Calculations on cervantite (SbO2) with revPBE+D3 yield a volume of 13.1 Å³/atom. As measured, SbO2 (Pna21) has a volume of 12.90 Å³/atom (diffraction).
With revTPSS, we obtain for alpha-TeO2 a computed band gap of 2.99 eV. As measured, it has an optical gap of 3.75 eV (α).
Calculations on orthorhombic LiCsSO4 [Pnma] with B3LYP yield an energy of formation of -2.00 eV/atom.
With revPBE+D3, we obtain for monoclinic In2Na2SiS6 [Cc] a lattice constant a of 12.080 Å, a lattice constant b of 7.570 Å, a lattice constant c of 12.065 Å and a cell angle β of 109.15 degrees.
Calculations on spinel Fe2ZnO4 [Fd-3m] with r2SCAN meta-GGA yield a spin moment of Fe of 3.89 μB. In experiments on it, the ordered moment is 3 μB (single crystal, for Fe, 6 K, single-crystal neutron diffraction).
Calculations on LiYF4 [I41/a] with DFT (PBEsol) yield an energy of formation of -3.78 eV/atom.
Calculations on cubic Cr [Im-3m] with SCAN yield a volume of 12.5 Å³/atom. When it is measured, the volume is 11.99 Å³/atom (diffraction).
With r²SCAN, Reuss's bound, as under hydrostatic pressure, we obtain for rhombohedral MnBi2Te4 [R-3m] a bulk modulus of 20 GPa.